BaSi2B2O8 (Pnma) was studied in DFT (r2SCAN), where its volume equals 12 Å³ per atom. Experimentally, it has a volume of 11.57 Å³/atom (diffraction).
Within DFT (r2SCAN), AlCuCa2O5 (Ima2) (300 K) is found to have a 50% thermal conductivity accumulation frequency of 77 cm⁻¹ and a 90% thermal conductivity accumulation frequency of 300 cm⁻¹.
Within DFT (r2SCAN), alpha-AlCaBaF7 is found to have a frequency of the highest phonon mode of 687 cm⁻¹, a highest zone-centre LO frequency of 687 cm⁻¹, a first moment of the normalized phonon density of states of 290 cm⁻¹, an equivalent Debye temperature for the first phonon frequency moment of 556 K, a largest gap in the vibrational density of states (VDOS) of 83 cm⁻¹ and a zero-point energy correction of 53.9 meV per atom.
Within r2SCAN with spin–orbit coupling, stannite Cu2ZnSiS4 (I-42m) is found to have an a-axis electrical conductivity per relaxation time σ/τ of the undoped material at 900 K of 0.00030 ×10¹⁸ per Ω m s and an undoped conductivity σ along lattice vector c divided by scattering time τ at 900 K of 0.00022 ×10¹⁸ per Ω m s.
Within DFT (r2SCAN), Al2WO6 (P42/mnm) (at 300 K) is found to have a median mean free path of heat carriers of 63 nm, a median speed of heat-carrying phonons of 3.8 km s⁻¹ and a median lifetime of heat-carrying phonons of 14 ps.
PrNi2B2C (I4/mmm) was studied in DFT (r2SCAN), where its frequency of the highest phonon mode equals 1252 cm⁻¹, its first moment of the normalized phonon density of states equals 367 cm⁻¹, its equivalent Debye temperature for the first phonon frequency moment equals 704 K, its largest gap in the vibrational density of states (VDOS) equals 405 cm⁻¹, its zero-point energy correction equals 68.3 meV per atom and its c_V(298 K) equals 0.393 kJ/(kg K).
AgCs2I3 (Pnma) was studied in r2SCAN+rVV10, where its phonon free energy F_ph(50 K) equals 8 meV per atom, its phonon free energy F_ph(100 K) equals -5 meV per atom, its phonon free energy F_ph(200 K) equals -47 meV per atom, its phonon free energy F_ph(298 K) equals -102 meV per atom, its phonon free energy F_ph(600 K) equals -314 meV per atom and its phonon free energy F_ph(1000 K) equals -655 meV per atom.
Within DFT (r2SCAN), Sc2Ni2Sn (P4/mbm) is found to have a direction-averaged coefficient of linear thermal expansion (CLTE) at 300 K of 12.9 10⁻⁶/K, a fully quasi-harmonic thermal expansion coefficient at 300 K of 13.8 10⁻⁶/K, an electronic part of the thermal expansion of 0.1 10⁻⁶/K, an average Gruneisen parameter at 300 K of 1.78, a thermal pressure coefficient at 300 K of 4.2 MPa/K and a ZPE-induced relative change in equilibrium volume of 0.46 % of volume.
BiO2 (C2/c) was studied in DFT (r2SCAN), where its clamped-ion dielectric permittivity ε(∞) equals 6.29, its ε_ion equals 19.9, its optical refractive index equals 2.51, its birefringence Δn equals 0.176, its sub-bandgap reflectance equals 0.185 and its α_el equals 6.53 Å³ per formula unit.
Mg2SmH7 (P4_12_12) was studied in DFT (r2SCAN), where its one-dimensional r.m.s. amplitude of vibration of samarium atoms at 0 K equals 0.036 Å, its one-dimensional r.m.s. amplitude of vibration of magnesium atoms at 0 K equals 0.057 Å and its one-dimensional r.m.s. amplitude of vibration of hydrogen atoms at 0 K equals 0.138 Å.
Ag2MgGeTe4 (I-42m) was studied in r2SCAN+rVV10, where its phonon free energy F_ph(50 K) equals 20 meV per atom, its phonon free energy F_ph(100 K) equals 12 meV per atom, its phonon free energy F_ph(200 K) equals -17 meV per atom, its phonon free energy F_ph(298 K) equals -58 meV per atom, its phonon free energy F_ph(600 K) equals -228 meV per atom and its phonon free energy F_ph(1000 K) equals -512 meV per atom.
Within HSE06 with spin–orbit coupling, electrons in YAgTe2 (P-421m) is found to have a (PF/τ)_max (300 K) of 12 ×10¹⁰ W/(m K² s), a (PF/τ)_max (600 K) of 41 ×10¹⁰ W/(m K² s) and a (PF/τ)_max (900 K) of 73 ×10¹⁰ W/(m K² s).
N-type carriers in AlMg14CuO16 (Pmmm) was studied in r2SCAN with spin–orbit coupling, where its Seebeck coefficient (1e+18 cm⁻³ doping, 900 K) equals -511 μV/K, its Seebeck coefficient (1e+19 cm⁻³ doping, 900 K) equals -316 μV/K and its Seebeck coefficient (1e+20 cm⁻³ doping, 900 K) equals -139 μV/K.
PtNa2O3 (Fddd) (600 K) was studied in DFT (r2SCAN), where its third- to second-order force ratio F_3/F_2 in percent at classical thermal displacements equals 22, its four-phonon share of heat-carrying phonon scattering in per cent equals 13 and its off-diagonal contribution to lattice thermal conductivity in percent equals 11.
CoRb3O2 (Pnma) was studied in DFT (r2SCAN), where its frequency of the highest phonon mode equals 754 cm⁻¹, its highest zone-centre LO frequency equals 754 cm⁻¹, its first moment of the normalized phonon density of states equals 177 cm⁻¹, its equivalent Debye temperature for the first phonon frequency moment equals 339 K, its largest gap in the vibrational density of states (VDOS) equals 373 cm⁻¹ and its zero-point energy correction equals 32.9 meV per atom.
Within r2SCAN with spin–orbit coupling, electrons in Zn8TeSe7 (F-43m) is found to have a Seebeck coefficient (1e+18 cm⁻³ doping, 600 K) of -323 μV/K, a Seebeck coefficient (1e+19 cm⁻³ doping, 600 K) of -146 μV/K and a Seebeck coefficient (1e+20 cm⁻³ doping, 600 K) of -45 μV/K.